Simulation summary

* PbB2S3F2 in P31m: DFT (LDA) volume per atom 15.6 Å3/atom
* ordered Cd0.5Hg0.5Se in P4/mmm: WC (remark: without LO-TO splitting) highest phonon wavenumber at q = 0 (without LO–TO splitting) 168 cm^-1
* Cd4Hg2S3Te2Se in Cm: PET-OMAD-S (machine-learned potential) volume per atom 28.4 Å3/atom
* half-Heusler HfPtGe in F-43m: PET-OMAD-S (machine-learned potential) isotropic shear modulus μ (Hill approximation) 58.57 GPa, modulus of elasticity (Hill average) 156.3 GPa, single-crystal elastic constant C11 212.7 GPa, single-crystal elastic constant C12 129.1 GPa, single-crystal elastic constant C44 73.45 GPa, Hill-averaged Poisson ratio 0.334
* RhCu2Al in F-43m: hybrid DFT (HSE06) volume per atom 12.7 Å3/atom
* La2FeAlO6 in I4/m, +1.5% biaxial strain in the (001) plane: hybrid DFT (HSE06) (remark: not the ground state; doubtful: two programs disagree under PBEsol) magnetic moment per atom 0.50 μB per atom
* BeAg2GeS4 in I-4: PET-OMAD-S (machine-learned potential) (remark: without LO-TO splitting) highest phonon wavenumber at q = 0 (without LO–TO splitting) 521 cm^-1
* stannite BeCu2SnS4: optB86b-vdW volume per atom 18.4 Å3/atom
* Ti4SnC2Se in P-6m2, keeping the Zr4SnC2Se lattice: DFT (r2SCAN) mean distance to the closest neighbouring atom 2.452 Å, mean Ti-site bond distance (CN = 3) 2.254 Å
* Na2AgTlBr6 in R3: GAM ΔHf -0.97 eV/atom
* Hf2RuN3 in Immm: DFT (PBEsol) volume per atom 10.9 Å3/atom
* dicobalt boride in I4/mcm, +0.8% (001) biaxial strain: DFT (PBEsol) volume per atom 8.4 Å3/atom [experiment: unstrained Co2B (I4/mcm): volume 8.85 Å³/atom (diffraction)]
* TiNiGe in Pnma, -0.75% (001) biaxial strain: DFT (r2SCAN) maximum distance from Ti to its first-shell neighbors 2.977 Å, relative change in the (001) interplanar spacing 0.567 %
* cubic boron arsenide in F-43m, +2% biaxial (110) strain at constant perpendicular cell length: DFT (r2SCAN) energy relative to the unstrained structure 12.31 meV/atom, mean in-plane stress σ∥ (positive = tensile) 6.974 GPa
* RhIn2 in I4/mcm: HSE03 bulk modulus B 37 GPa
* KCuS in P-6m2: DFT (LDA) softest optical mode frequency at q = 0 (negative if unstable) 121.8 cm^-1
* SbBiTeSe2 in Cm: rVV10 (remark: doubtful) electron band mass 0.12 m_e
* MgSnAs2 in Pna21: PET-MAD-S 1.6 (machine-learned potential) bulk modulus B 52 GPa
* AuSnSb in P3m1, P = 3 GPa: vdW-DF-cx volume per atom 24.0 Å3/atom
* Zr3GeO8 in I-42m, applied [001]–[110] shear of +0.75%: DFT (r2SCAN) (remark: without LO-TO splitting) highest phonon wavenumber at q = 0 (without LO–TO splitting) 764 cm^-1
* calcium acetylide in P42/mnm: HSE06+BSE binding energy E_bind of the lowest momentum-direct exciton 0.512 eV, 589 nm refractive index with excitonic contributions included 2.008 [experiment: CaC2 (tetragonal, I4/mmm): refractive index 1.75 (at 589 nm, single value)]
* AgAuIn2Bi2 in F222: vdW-DF-C09 (remark: without LO-TO splitting) highest phonon wavenumber at q = 0 (without LO–TO splitting) 160 cm^-1
* SrTi2C2 in I4/mmm, keeping the SrMn2C2 lattice: HISS theoretical bandgap energy 0.00 eV
* HfTi4Mn in C2/m, -3.6% biaxial (001) strain at constant perpendicular cell length: DFT (r2SCAN) softest optical mode frequency at q = 0 (negative if unstable) 117.0 cm^-1